Re7B3 (P63mc): calculated and measured properties

Lattice constant c: calculated: r2SCAN 4.886 Å; PBEsol 4.881 Å | experiment: 4.88 Å (hexagonal); 4.855 Å (synchrotron powder XRD)
Bulk modulus: calculated: r2SCAN 389 GPa | experiment: 390 GPa (high-pressure X-ray diffraction); 391 GPa (synchrotron X-ray diffraction under pressure)
Lattice constant a: calculated: PBEsol 7.486 Å; r2SCAN 7.503 Å | experiment: 7.5 Å (hexagonal)